DFT results

Within PET-OMat-S (machine-learned potential), trigonal RbCaVCl₆ in P312, No. 149 is found to have an atomic volume of 32.1 A^3/atom. Within PET-OMat-S (machine-learned potential), Zr3Ni2PdAl3 in P-62m is found to have an atomic volume of 16.7 A^3/atom. Within PET-OMAD-S (machine-learned potential), orthorhombic vanadium pentoxide in Pmmn, No. 59 is found to have an atomic volume of 12.8 A^3/atom. Experiment gives it a volume of 12.80 Å³/atom (292 K, diffraction). Within DFT-PBEsol, monoclinic ordered Cs₁.₅K₀.₅AgSb in Pm, No. 6 is found to have an atomic volume of 38.5 A^3/atom. tetragonal Mg₂Ru₂P in P4/mbm, No. 127 was studied in DFT-r2SCAN, where its atomic volume equals 15.6 A^3/atom. Within MACE-MPA-0 (machine-learned potential), monoclinic Au₂GeO₃ in Cc, No. 9 (remark: doubtful: it relaxed to a cell whose proportions differ from the given one's by over 8%) is found to have an atomic volume of 16.4 A^3/atom. HfCrAs in P-62m was studied in r2SCAN+rVV10, where its atomic volume equals 15.2 A^3/atom. tetragonal TaPt in P4/nmm, No. 129 was studied in DFT-r2SCAN, where its atomic volume equals 16.7 A^3/atom. MgCN2 in R-3m was studied in MACE-MPA-0 (machine-learned potential), where its atomic volume equals 11.5 A^3/atom. Within PET-OMAD-S+D3(BJ) (machine-learned potential), LaHCl2 in R3m is found to have an atomic volume of 21.4 A^3/atom. Within BEEF-vdW, rhombohedral Zr₆AlO in R3̄, No. 148 is found to have an atomic volume of 19.9 A^3/atom. orthorhombic MgHf₂O₅ in Cmcm, No. 63 was studied in DFT-PBEsol, where its atomic volume equals 13.1 A^3/atom. Within DFT-PBEsol, TaCo3 in P63/mmc is found to have an atomic volume of 11.5 A^3/atom. Experiment gives TaCo3 (Pm-3m) a volume of 12.36 Å³/atom (diffraction). orthorhombic Fe₃Al₂B₂ in Cmmm, No. 65 was studied in SevenNet-0 (machine-learned potential), where its atomic volume equals 9.8 A^3/atom. Within DFT-r2SCAN, tetragonal RuNi₂Cu in P4/mmm, No. 123 is found to have an atomic volume of 11.5 A^3/atom. fcc silver was studied in PET-MAD-S 1.6 (machine-learned potential), where its atomic volume equals 17.5 A^3/atom. Measurements on Ag (Fm-3m) find a volume of 17.06 Å³/atom (diffraction). Within DFT-r2SCAN, monoclinic IrInO₄ in P2₁/c, No. 14 is found to have an atomic volume of 11.7 A^3/atom. Within DFT-HSE06, Mg2Cu4SiGeS6Se2 in Cm is found to have an atomic volume of 19.9 A^3/atom. monoclinic Cd₅Pb₃Sn₂Se₄Te₆ in C2, No. 5 was studied in DFT-PBEsol, where its atomic volume equals 27.8 A^3/atom. rhombohedral ordered In₀.₂₅Al₀.₇₅P₀.₇₅Sb₀.₂₅ in R3m, No. 160 was studied in DFT-PBEsol, where its atomic volume equals 23.7 A^3/atom. Within DFT-r2SCAN, tetragonal BaInAlTe₄ in P4/nbm, No. 125 is found to have an atomic volume of 38.2 A^3/atom. Within EAM (force field), rhombohedral CuNiAl₁₂ in R3̄, No. 148 is found to have an atomic volume of 15.9 A^3/atom. monoclinic ordered Zr₀.₄Ti₀.₆O in C2/m, No. 12 was studied in DFT-PBEsol, where its atomic volume equals 11.6 A^3/atom. monoclinic Y₂VIr₂Rh in C2/m, No. 12 was studied in DFT-r2SCAN, where its atomic volume equals 17.7 A^3/atom. Within DFT (LDA), AgBC4P4 in P-43m is found to have an atomic volume of 26.8 A^3/atom. tetragonal NaLiMnI₄ in I4̄, No. 82 was studied in r2SCAN+rVV10, where its atomic volume equals 38.7 A^3/atom. trigonal Ni₂CuIn₂ in P3̄m1, No. 164 was studied in DFT-PBEsol, where its atomic volume equals 15.5 A^3/atom. Mg2NiSO3 in Amm2 was studied in DFT-r2SCAN, where its atomic volume equals 11.1 A^3/atom. GaB3N4 in P-43m was studied in DFT-PBEsol, where its atomic volume equals 7.1 A^3/atom. Within PET-MAD-S 1.6 (machine-learned potential), cubic KHgTlTe in F4̄3m, No. 216 is found to have an atomic volume of 34.1 A^3/atom. Within DFT-r2SCAN, monoclinic Nb₈Zr in C2/m, No. 12 is found to have an atomic volume of 18.5 A^3/atom. Within MACE-MPA-0 (machine-learned potential), TiMnSb in Pnma is found to have an atomic volume of 17.4 A^3/atom.